Computed values

At the rVV10 level, triclinic C₁₃H₁₂N₂O₂ (P1̄, no. 2) (at 1 GPa) shows a lattice parameter a of 6.262 angstrom, a unit-cell edge length b of 8.486 angstrom, a lattice parameter c of 10.62 angstrom, a D_calc of 1.531 g/cm3, an average nearest-neighbour interatomic distance of 1.158 angstrom and a minimum distance from H to its nearest neighbors of 1.087 angstrom. As measured, C13H12N2O2 (P-1) has a = 6.737, b = 9.515, c = 10.495 Å (single crystal, 298 K, single-crystal X-ray diffraction, on the paper's own axes).